Simulation summary

Compound; Symmetry; System; measured; Functional; Result
Pt₂Co₂GeSi₃; Pm; -; -; PET-OMat-S (machine-learned potential); B_0 171 GPa
β-NiMn; -; -; volume 13.23 Å³/atom (diffraction); DFT-PBE; mean atomic volume 12 Å^3/atom
nickel palladium germanide Ni₃PdGe₄; Pm; under +3% shear between [001] and [010]; -; DFT-PBEsol; "D(E) averaged from about 0.2 eV below to about 0.2 eV above E_F 0.324 states/eV per atom; strain energy 2.844 meV atom⁻¹; shear stress τ 2.167 GPa"
yttrium scandium nitride YSc₄N₅; Immm; -; -; DFT-r2SCAN; "a 3.241 Å; length of lattice vector b 4.607 Å; c-axis lattice parameter 16.25 Å; crystal density 4.637 g/cm^3; avg. NN distance r_NN 2.256 Å; shortest Sc–neighbor distance in the first coordination shell 2.237 Å"
MnFePdNi₅ intermetallic; Amm2; -; -; DFT-PBE; enthalpy of formation -0.1 eV/atom
Nb₂CN; P3m1; ε_[1-100] = +3.6%, uniaxial; -; DFT-PBEsol; "D(E) averaged from about 0.2 eV below to about 0.2 eV above E_F 0.636 states/eV per atom; mean magnitude of the group velocity on the Fermi surface 3.922 10⁵ m/s; strain energy 2.917 meV atom⁻¹; uniaxial stress σ (positive in tension) 2.221 GPa"
WS2; -; sheet, on the lattice of WSe2; -; PET-OMat-S (machine-learned potential); minimum optical phonon frequency ω_min at the Γ point (imaginary modes negative) 272.7 cm^-1
yttrium indium nitride Y₂InN₃; Immm; -; -; DFT-PBE; B_0 155 GPa
SrSnS3; R3m; -; -; DFT-PBE; calculated E_gap 0.3 eV
molybdenum phosphide MoP; P-6m2; -3% biaxial strain parallel to (0001); unstrained MoP (P-6m2): volume 14.35 Å³/atom (diffraction); revPBE; mean atomic volume 14 Å^3/atom
gallium aluminum oxide Ga₃AlO₆; Cm; ε_[010] = -0.8%, uniaxial; -; DFT-PBE; "a 12.36 Å; length of lattice vector b 3.015 Å; c-axis lattice parameter 5.837 Å; crystal density 5.225 g/cm^3; avg. NN distance r_NN 1.877 Å; shortest O–neighbor distance in the first coordination shell 1.854 Å"
GeSiS₄; I-4; ε_[001] = -1.5%, uniaxial; -; PBE+D3; mean atomic volume 23 Å^3/atom